DFT results

| compound | space group | system | theory | remark | result | experiment |
|---|---|---|---|---|---|---|
| Hf2WPd | No. 123 | uniaxial strain ∥ [110]: +1.5% | DFT-HSE06 | without LO-TO splitting | highest-frequency Γ mode without LO–TO splitting 168 cm-1 | - |
| Mg3BeN2O | No. 123 | - | DFT-HSE06 | doubtful: it includes the strain energy of another functional's geometry | heat of formation -1.3 eV/atom | - |
| ordered GaP0.25As0.25Sb0.5 | No. 160 | P = 6 GPa | DFT-PBEsol | without LO-TO splitting | highest-frequency Γ mode without LO–TO splitting 377 cm-1 | - |
| KAgO2 | No. 47 | - | DFT (LDA) | - | heat of formation -1.0 eV/atom | - |
| ordered ZrNbSn0.25Ge0.75 | No. 38 | - | PET-OMat-S (machine-learned potential) | - | volume per atom 20 Å³ per atom | - |
| CuAl2-type dichromium boride | - | - | DFT-r2SCAN | - | a 5.109 Å; cell length c 4.244 Å; theoretical density 6.883 g/cm³; ⟨dNN⟩ 2.161 Å; mean interatomic distance between chromium and its 15 nearest neighbouring atoms 2.511 Å | a = 5.18, c = 4.316 Å (CuAl2 type), density = 6.53 g/cm³ (CuAl2 type, theoretical (X-ray) density) |
| ZrWB4 | No. 71 | - | DFT-HSE06 | - | computed bandgap energy 0.0 eV | - |
| CdHgS2 | Cm | on the lattice of MgHgS2 | DFT-HSE06 | - | ⟨dNN⟩ 2.501 Å; average Cd-site bond length (4 nearest neighbors) 2.498 Å | - |
| LaScCo4Ni2C2 | I4/mmm | - | PET-OMat-S (machine-learned potential) | - | Voigt–Reuss–Hill shear modulus 44.92 GPa; VRH Young's modulus 123.9 GPa; Γ-point frequency of the computational cell's topmost phonon branch 580.9 cm-1; VRH Poisson's ratio 0.379 | - |
| InPb | No. 70 | - | DFT-r2SCAN | - | computed bandgap energy 0.0 eV | InPb (phase not stated): band gap = 0 eV (a metal, no gap) |
| iridium monoboride | No. 63 | fixed NiB cell | DFT-r2SCAN | - | mean density of states in a window of roughly ±0.2 eV centred on EF 0.242 states/eV per atom; mean Fermi velocity ⟨vF⟩ 6.550 10⁵ m/s; direction-averaged Drude plasma frequency 6.258 eV; product of resistivity and electron mean free path, averaged over directions 9.392 10⁻¹⁶ Ω m² | - |
| L12 NbZn3 | - | - | MACE-MPA-0 (machine-learned potential) | - | volume per atom 15 Å³ per atom | volume = 15.22 Å³/atom (diffraction) |
| MgAl2TiO6 | No. 146 | uniaxial strain ∥ [0001]: -2.4% | DFT-HSE06 | - | volume per atom 9 Å³ per atom | - |
| Cu2In2Sn | No. 164 | fixed Rh2In2Sn cell | GAM | - | mean density of states in a window of roughly ±0.2 eV centred on EF 0.344 states/eV per atom | - |
| ordered Cs0.5Rb0.5MgAs | No. 99 | fixed CsRbMg2P2 cell | DD-RSH-CAM | - | computed bandgap energy 2.2 eV | - |
| magnesium germanium nitride | No. 156 | uniaxial strain ∥ [0001]: -3% | AM05 | - | volume per atom 12 Å³ per atom | - |
| AgCu2AsO4 | No. 121 | - | DFT-HSE06 | doubtful: it relaxed to a cell whose proportions differ from the given one's by over 8% | computed minimum vertical band gap 0.560 eV | - |
| TaRuFe4 | No. 216 | - | TM | - | magnetization M 1.2 μ_B/atom | - |
| cubic magnesium peroxide | - | under uniaxial strain of +3% in the [001] direction, other dimensions fixed | DFT-PBEsol | - | energy relative to the unstrained structure 6.217 meV atom⁻¹; uniaxial stress σ (positive in tension) 6.732 GPa | - |
| TiRuAl2 | F-43m | at 8 GPa | DFT-r2SCAN | - | a 6.033 Å; theoretical density 6.139 g/cm³; ⟨dNN⟩ 2.612 Å; shortest Ru–neighbor distance in the first coordination shell 2.612 Å; longest Ru bond length in the first coordination shell 2.612 Å; dilatation ΔV/V -4.104 % | - |
| LaMg6In2 | No. 123 | - | vdW-DF3-opt2 | - | mean density of states in a window of roughly ±0.2 eV centred on EF 0.431 states/eV per atom | - |
| YbAgRuSi2 | No. 22 | - | DFT-r2SCAN | doubtful | mean density of states in a window of roughly ±0.4 eV centred on EF 2.237 states/eV per atom; Γ-point frequency of the computational cell's topmost phonon branch 417.8 cm-1 | - |
| ordered CdI0.5Cl1.5 | No. 8 | - | rVV10 | - | lowest zone-centre optic mode frequency (negative when imaginary) 19.05 cm-1 | - |
| AsNO | No. 9 | - | DFT-PBEsol | without LO-TO splitting | highest-frequency Γ mode without LO–TO splitting 954 cm-1 | - |